{"formula": "PNO2F6", "sg": "#12", "xc": "SevenNet-l3i5+D3(BJ) (machine-learned potential)", "remark": "doubtful: it relaxed to a cell whose proportions differ from the given one's by over 8%", "volume per atom [Å^3/atom]": 12.2}
{"formula": "CaBiS2Br", "sg": "#12", "case": "biaxially strained by +3% in the (010) plane", "xc": "r2SCAN", "remark": "without LO-TO splitting", "highest-frequency Γ mode without LO–TO splitting [1/cm]": 301}
{"formula": "Cs2MgBrClI2", "sg": "#71", "xc": "LDA", "Hill shear modulus [GPa]": 6.67, "Hill Young's modulus EH [GPa]": 18.11, "VRH Poisson's ratio": 0.357, "polycrystalline longitudinal sound velocity [km s⁻¹]": 2.595, "transverse elastic wave velocity in the polycrystal [km s⁻¹]": 1.223}
{"formula": "CdPbPAs", "sg": "R3m", "xc": "PET-OMAD-S (machine-learned potential)", "remark": "without LO-TO splitting", "highest-frequency Γ mode without LO–TO splitting [1/cm]": 278}
{"formula": "Sb4Se3", "sg": "#166", "xc": "optPBE-vdW", "softest optical mode frequency at q = 0 (negative if unstable) [1/cm]": 26.31}
{"formula": "PdPtAg10", "sg": "#12", "xc": "optB88-vdW", "remark": "doubtful: it includes the strain energy of another functional's geometry", "excess enthalpy over a mechanical mixture of Cmmm PdAg5 and Cmmm PtAg5 [meV/atom]": -1.877}
{"formula": "CuO", "sg": "#216", "case": "+1.2% strain applied along the [110] axis", "xc": "MACE-MPA-0 (machine-learned potential)", "remark": "without LO-TO splitting", "highest-frequency Γ mode without LO–TO splitting [1/cm]": 301, "measured": "unstrained CuO (monoclinic (tenorite), C2/c): highest zone-centre phonon = 625 cm⁻¹ (powder, 300 K, Raman spectroscopy)"}
{"formula": "MgBi2HfO6", "sg": "#146", "case": "[11-20]–[0001] shear strain: +3%", "xc": "HSE06", "remark": "doubtful: the k-points may have missed a band edge, or a crossing of bands", "computed electronic band gap [eV]": 4.37}
{"formula": "KGaH2", "sg": "#63", "xc": "PET-OMAD-S (machine-learned potential)", "volume per atom [Å^3/atom]": 17.7}
{"formula": "TiSe", "sg": "P63/mmc", "case": "-1% uniaxial strain along [0001]", "xc": "HSE06", "remark": "without LO-TO splitting", "highest-frequency Γ mode without LO–TO splitting [1/cm]": 285}
{"formula": "rhombohedral LaAlO3", "sg": "R-3c", "xc": "r2SCAN", "density ρ [g cm⁻³]": 6.513, "average nearest-neighbour interatomic distance [Å]": 2.027, "a-axis lattice constant [Å]": 5.368, "lattice constant c [Å]": 13.11, "La-site bond length averaged over the 6 nearest neighbours [Å]": 2.604, "measured": "density = 6.51 g/cm³ (rhombohedral perovskite), a = 3.79 Å (rhombohedrally distorted perovskite, pseudo-cubic cell)"}
{"formula": "In3Al2GaSb6", "sg": "#12", "xc": "TASK", "density of states within about 0.4 eV of the Fermi energy [states/eV per atom]": 0.458}
{"formula": "CdZn3SeTe2S", "sg": "Pm", "xc": "HSE06", "max. Γ phonon freq. (computed cell) [1/cm]": 269.0, "excess enthalpy over a mechanical mixture of Amm2 CdZn3SeTe3 and Amm2 CdZn3SeS3 [meV/atom]": 24.65}
{"formula": "K3HCl2", "sg": "#164", "xc": "GAM", "Debye temperature from elastic constants [K]": 242.3}
{"formula": "Nb4N5", "sg": "#87", "case": "biaxially strained by +1.6% in the (001) plane", "xc": "r2SCAN", "density of states within about 0.2 eV of the Fermi energy [states/eV per atom]": 0.238, "strain energy [meV/atom]": 10.05, "mean biaxial stress (tension positive) [GPa]": 8.421}
{"formula": "ZrTa2SiC2", "sg": "#186", "case": "in the ZrTa2AlC2 lattice", "xc": "r2SCAN", "phonon resistivity ρph perpendicular to c at T = 300 K [uOhm cm]": 76.42, "ρph(300 K) along c [uOhm cm]": 94.15, "λe-ph": 0.997, "electronic mean free path at T = 300 K [nm]": 2.470}